AuGe2SiP4 [Fmm2] by PBEsol+D3 => calculated band gap 0.00 eV
SrPdTe [F-43m, No. 216], on the lattice of CaPdTe by hybrid DFT (HSE06) => calculated band gap 1.40 eV
Pb4SnS5 [I4/mmm] by DFT (r2SCAN) => calculated band gap 0.28 eV [expt.: Pb0.8Sn0.2S (alloy, Pnma): band gap = 1.22 eV (295 K, diffuse reflectance)]
Al3NP2 [Imm2, No. 44] by B1WC => calculated band gap 1.15 eV
TiCuGe [P4/nmm, No. 129], on the lattice of ZrCuGe by DFT (LDA) => calculated band gap 0.00 eV
CdHgZn2S4 [P-42m, No. 111], +1.8% shear strain between [110] and [001] by DFT (PBEsol) => calculated band gap 0.89 eV
TiSi2-type RuAl2, at 8 GPa by DFT (PBEsol) (remark: doubtful: the gap is so narrow that the bands may be crossed or inverted) => calculated band gap 0.09 eV [expt.: RuAl2 (Fddd) at ambient pressure: band gap = 0.3 eV (polycrystal, 95% dense, Arrhenius fit of resistivity above 500 K)]
In2NP [P3m1], at 0.5 GPa by DFT (LDA) => calculated band gap 0.00 eV
Ga3AlN2As2 [Cm, No. 8] by PBEsol+SOC => calculated band gap 0.00 eV
ZnTe [P6422], -2.4% uniaxial strain along [1-100] by HSEsol => calculated band gap 1.38 eV [expt.: unstrained ZnTe (cubic, F-43m): band gap = 2.25 eV (300 K)]
MgZn2O3 [P3m1, No. 156] by hybrid DFT (HSE06) => calculated band gap 2.84 eV [expt.: MgZn2O3 (alloy, P63mc): band gap = 3.99 eV (film, optical transmission)]
Y3Sc2In2N7 [R-3m, No. 166] by optB88-vdW => calculated band gap 0.84 eV
ScHfIrCu [F-43m, No. 216] by mBEEF => calculated band gap 0.00 eV
MgHfSiO5 [Cc, No. 9], on the lattice of MgTiSiO5 by DFT (LDA) => calculated band gap 4.43 eV
Cd2Zn5S4Se3 [R3m, No. 160] by B3LYP => calculated band gap 1.98 eV
Tl2HSeBr [P2_1/m, No. 11] by GLLB-SC => calculated band gap 3.01 eV
Cs6B2S5O [Pm] by r2SCAN+D3(BJ) => calculated band gap 2.21 eV
VGeO4 [I-4, No. 82], -3% uniaxial strain along [001], other dimensions held by DFT (r2SCAN) => calculated band gap 0.58 eV
Zr3S3Se2Te [Cm, No. 8], -1.5% biaxial strain in the (001) plane by rVV10 => calculated band gap 0.00 eV
Bi2STeCl2 [P3m1], -1% uniaxial strain along [0001] by DSH => calculated band gap 1.83 eV
CsKSb2SSe3 [P1, No. 1] by CAM-B3LYP => calculated band gap 4.81 eV
In2GaAlP4 [Cm, No. 8] by DFT (LDA) => calculated band gap 0.91 eV [expt.: Al0.25Ga0.25In0.5P (alloy, F-43m): band gap = 2.25 eV (disordered alloy, at direct-indirect crossover composition)]
barium disilicide [P6/mmm, No. 191], -1% uniaxial strain along [11-20] by hybrid DFT (HSE06) => calculated band gap 0.00 eV [expt.: unstrained BaSi2 (phase not stated): band gap = 1.3 eV (indirect, approximate)]
Sr2Mg2ZnAg3Si4 [Cm, No. 8] by HISS => calculated band gap 0.00 eV
AgZn2AlSeS3 [Cm] by hybrid DFT (HSE06) => calculated band gap 2.86 eV
LaPtCu4 [F-43m, No. 216] by DFT (LDA) => calculated band gap 0.00 eV
H2InI5 [P1] by vdW-DF2 => calculated band gap 1.71 eV
CuAu-type copper indium sulfide, +3% biaxial strain in the (100) plane by DFT (r2SCAN) (remark: doubtful: the gap is so narrow that the bands may be crossed or inverted) => calculated band gap 0.10 eV [expt.: unstrained CuInS2 (chalcopyrite, I-42d): band gap = 1.54 eV]
Pd2CuSn4 [R-3m, No. 166], +1.6% biaxial strain in the (10-10) plane by HSE12 => calculated band gap 0.00 eV
KPS3 [Immm, No. 71] by r2SCANh => calculated band gap 2.63 eV
MgBeSi2As4 [I-4, No. 82] by PBEsol+D3 => calculated band gap 1.01 eV
Mg2Hg2ZnS5 [Cm] by HLE17 => calculated band gap 1.99 eV